DFT results

Crystal, Symmetry, Case, Functional, Theoretical VBM–CBM gap [eV], measured
Ga2Te3, R-3m, -, PBE+D3(BJ), 0.00, "Ga2Te3 (sphalerite type, F-43m): band gap 1.1 eV"
LaO₃Y, P3m1, +1.2% uniaxial deformation along [11̄00], GW (G0W0@PBE), 5.63, -
NaLaHf2O6, Cmmm, -, HSEsol, 4.31, -
Ag₅HgO₆Sb, P3̄1c, -, PBE, 0.00, -
Cd₈Se₃Te₅, Pm, -1.2% uniaxial deformation along [010], PBE, 0.19, -
Mg3Se2Te, P3m1, "+1.5% biaxial strain in the (0001) plane, other dimensions held", HSE06, 2.54, -
Mo₂O₈Zr, P3̄m1, ε_biax = +1.5% in the (0001) plane, GW (G0W0@PBE), 4.89, -
O₄TiZr, P4̄m2, P = 2 GPa, GW (G0W0@LDA), 3.88, "O4TiZr (alloy, Pbcn) at ambient pressure: band gap 3.65 eV (diffuse reflectance at room temperature)"
TaW2Ge3Si3, I4mm, -, r2SCAN, 0.00, -
BGaP₂, P4̄m2, -, HSE06@PBE, 1.08, -
Al₂LaO₆Y, I4̄2m, -0.8% uniaxial deformation along [100], WC, 3.55, -
Hf4Co7Ge6, Im-3m, +4.5% shear strain between [110] and [001], LDA, 0.00, -